Computed values

| compound | space group | functional | result | measured |
|---|---|---|---|---|
| CaSb2Te4 | R3m | r2SCAN meta-GGA | theoretical min. direct gap 0.11 eV | - |
| ordered BeTe0.6Se0.4 | I-4m2 | HSE06 hybrid DFT | theoretical min. direct gap 2.68 eV; theoretical E_g (with SOC) 2.33 eV | - |
| Halon 1301 | P21/c | HSE06 hybrid DFT | theoretical min. direct gap 6.52 eV | - |
| CuInGeSe4 | I-4 | HSE06 hybrid DFT | theoretical min. direct gap 1.73 eV; theoretical E_g (with SOC) 1.62 eV | CuInGeSe4 (tetragonal): band gap = 1.26 eV |
| Ca3F2O12Ta4 | R-3m | HSE06 hybrid DFT | theoretical min. direct gap 5.37 eV; theoretical E_g (with SOC) 5.01 eV | - |
| O16Sn12Sr3Zr | P1 | HSE06 hybrid DFT | theoretical min. direct gap 0.81 eV | - |
| γ-BWO | - | HSE06 hybrid DFT | theoretical min. direct gap 3.30 eV; theoretical E_g (with SOC) 3.21 eV | - |
| Ba3WN4 | Pbca | HSE06 hybrid DFT | theoretical min. direct gap 2.93 eV | - |
| GeHSi2 | P-3m1 | HSE06 hybrid DFT | theoretical min. direct gap 1.37 eV; calculated density 2.64 g/cm³; ΔE vs. competing phases 38 meV per atom | - |
| HgMg2Se3 | Cmc21 | HSE06 hybrid DFT | theoretical min. direct gap 2.34 eV; theoretical E_g (with SOC) 2.22 eV | - |
| Zn2Si2As3P | C2 | HSE06 hybrid DFT | theoretical min. direct gap 1.77 eV; theoretical E_g (with SOC) 1.72 eV | - |
| Ba2O7Ta2 | Cmcm | HSE06 hybrid DFT | theoretical min. direct gap 4.42 eV; theoretical E_g (with SOC) 4.35 eV | - |
| Bi4O18Si5W | Pm | r2SCAN meta-GGA | theoretical min. direct gap 1.45 eV | - |
| CdGa4Sb4Se | Imm2 | HSE06 hybrid DFT | theoretical min. direct gap 0.73 eV; theoretical E_g (with SOC) 0.56 eV | - |
| CuRb2TaTe4 | Fddd | HSE06 hybrid DFT | theoretical min. direct gap 2.11 eV; theoretical E_g (with SOC) 1.98 eV | - |
| iron(II) aluminate | I41/amd | r2SCANh | theoretical min. direct gap 2.51 eV; calculated density 4.31 g/cm³; ΔE vs. competing phases 7 meV per atom | FeAl2O4 (cubic, Fd-3m): density = 4.35 g/cm³ (theoretical (full) density) |
| CuAlO2 | I-42d | HSE06 hybrid DFT | theoretical min. direct gap 1.64 eV; calculated density 4.61 g/cm³; ΔE vs. competing phases 155 meV per atom | CuAlO2 (rhombohedral, R-3m): density = 5.104 g/cm³ (X-ray) |
| MgO3Pt | R-3 | HSE06 hybrid DFT | theoretical min. direct gap 3.95 eV | - |
| Ga2Mg2SSe4 | P-3m1 | HSE06 hybrid DFT | theoretical min. direct gap 1.63 eV | - |
| cubic SrHfO3 | Pm-3m | HSE06 hybrid DFT | theoretical min. direct gap 5.65 eV | SrHfO3 (Pnma): band gap = 6.1 eV (film, spectroscopic ellipsometry) |
| MgCd3S4 | Pmn21 | HSE06 hybrid DFT | theoretical min. direct gap 2.78 eV; theoretical E_g (with SOC) 2.76 eV | - |
| AgO6TaW | Ima2 | HSE06 hybrid DFT | theoretical min. direct gap 4.21 eV; theoretical E_g (with SOC) 3.82 eV | - |
| orthorhombic iron(II) disulfide | - | HSE06 hybrid DFT | theoretical min. direct gap 2.92 eV | - |
| Cs3HS2 | P21/c | HSE06 hybrid DFT | theoretical min. direct gap 2.82 eV; theoretical E_g (with SOC) 2.82 eV | - |
| GaLuO4Zn | R3m | HSE06 hybrid DFT | theoretical min. direct gap 4.10 eV | - |
| Li3AsO4 | Pmn21 | HSE06 hybrid DFT | theoretical min. direct gap 6.65 eV; theoretical E_g (with SOC) 6.51 eV | - |
| β-B3Ba3O9Y | - | HSE06 hybrid DFT | theoretical min. direct gap 6.50 eV | - |
| AgInMg2Se4 | Pmn21 | HSE06 hybrid DFT | theoretical min. direct gap 2.24 eV; theoretical E_g (with SOC) 2.14 eV | - |
| brownmillerite In2O5Sr2 | - | HSE06 hybrid DFT | theoretical min. direct gap 2.36 eV; theoretical E_g (with SOC) 2.35 eV; calculated density 5.75 g/cm³; ΔE vs. competing phases 28 meV per atom | - |
| Cu3PS2Se2 | Pmn21 | HSE06 hybrid DFT | theoretical min. direct gap 1.79 eV; theoretical E_g (with SOC) 1.77 eV; calculated density 4.81 g/cm³; ΔE vs. competing phases 20 meV per atom | - |
| Mn2O8Te3 | C2/c | HSE06 hybrid DFT | theoretical min. direct gap 3.98 eV; calculated density 4.95 g/cm³; ΔE vs. competing phases -22 meV per atom | - |
| GaSSi | R-3m | HSE06 hybrid DFT | theoretical min. direct gap 1.85 eV; theoretical E_g (with SOC) 1.83 eV; calculated density 3.11 g/cm³; ΔE vs. competing phases 24 meV per atom | - |